1. cubic Rb2LiAlF6 (Fm-3m): DD-r²SCANH with spin-orbit coupling computed band gap 13.9 eV
2. cubic NdHfN2 (Fd-3m): DFT (PBE) (remark: 4f levels left out) computed band gap 0.0 eV
3. monoclinic PtBrCl (Cm): HSE06+D3 computed band gap 2.3 eV
4. trigonal Cs2RbPtAu (P3m1): HSEsol computed band gap 1.5 eV
5. orthorhombic Cu(OH)F (copper(II) hydroxyfluoride) (P212121): hybrid DFT (HSE06) computed band gap 4.2 eV
6. rhombohedral ScBO3 (scandium orthoborate) (R-3c): DFT (PBE) computed band gap 4.2 eV
7. tetragonal Ba2Mo5O6N3 (P-4m2): DFT (r2SCAN) computed band gap 0.0 eV
8. trigonal GeICl (P3m1): rev-vdW-DF2 computed band gap 2.3 eV
9. hexagonal SrNb2O6 (strontium metaniobate) (P63/mcm): DD-r²SCANH with spin-orbit coupling computed band gap 6.2 eV; vs lab value: SrNb2O6 (P21/c): band gap = 4.18 eV (powder, UV-vis diffuse reflectance absorption edge)
10. monoclinic Rb2TeSe4 (C2/m), start: r²SCAN: GW (G₀W₀@r²SCAN) computed band gap 2.0 eV
11. LuHBr2 (P63/mmc): hybrid DFT (HSE06) computed band gap 4.7 eV
12. hexagonal CaPt (P63/mmc): hybrid DFT (HSE06) computed band gap 0.0 eV
13. BiTeF (P63mc): DD-r²SCANH with spin-orbit coupling computed band gap 1.0 eV
14. hexagonal ScF3 (scandium(III) fluoride) (P6/mmm): PBE0 computed band gap 9.6 eV
15. tetragonal ZnInAlSe4 (I-4): hybrid DFT (HSE06) computed band gap 2.3 eV
16. orthorhombic LiNiAsO4 (Imma): DFT (r2SCAN) computed band gap 2.7 eV